Computed values

## full-Heusler FeCo2Si
MACE-MPA-0 (a learned potential that was trained on PBE), at its own relaxed structure and not DFT's results
E_form: -0.35 eV per atom
observed: formation enthalpy -154 kJ/mol (powder, 298 K, high-temperature direct synthesis calorimetry)

## Fe2Ca3Si3O12 [#230]
vdW-DF-cx results
spin magnetic moment of Fe: 3.84 μB

## MnPd [Pm-3m]
r2SCAN0 results
V/N: 15.2 Å^3/atom
observed: volume 15.63 Å³/atom (diffraction)

## cubic LaH2
GGA-PBE results
E_form: -0.63 eV per atom
observed: formation enthalpy -49.7 kcal/mol (dissociation pressure)

## CuDy2BaO5 [#62]
PBE0 results
V/N: 13.6 Å^3/atom
observed: volume 13.73 Å³/atom (diffraction)

## LaNiO2 [P4/mmm]
revPBE results
remark: in its own antiferromagnetic order
magnetic moment per atom: 0.00 μB/atom

## Heusler FeCo2Ge [#225]
B3LYP results
magnetic moment per atom: 1.50 μB/atom
observed: saturation moment per atom 1.43 μB (L2_1)

## SnTi2C MAX phase
r2SCAN+D4 results
B_0: 149 GPa
observed: bulk modulus 152 GPa (MAX phase)